Calculated properties

| compound | symmetry | method | remark | result | lab value |
|---|---|---|---|---|---|
| beta-PbF2 | - | r2SCAN | without LO-TO splitting | highest zone-center phonon frequency 254 cm⁻¹ | highest zone-centre phonon = 257 cm⁻¹ (300 K, Raman scattering) |
| ScCo2Si2 | No. 139 | PBEsol | - | resistivity times mean free path, ρλ (along c) 10.15 10⁻¹⁶ Ω m² | - |
| AgSb2F12 | No. 2 | r2SCAN+D3(BJ) | - | lattice constant b 5.430 Å; lattice constant c 8.605 Å; density 4.562 g/cm³; mean distance to the nearest neighbour 1.912 Å; mean distance from Sb to its 6 nearest neighbours 1.905 Å | a = 5.224, b = 5.467, c = 8.779 Å (single crystal, single-crystal X-ray diffraction, on the paper's own axes) |
| full-Heusler LiPd2Si | - | MS1 | - | volume 13 Å³ per atom | - |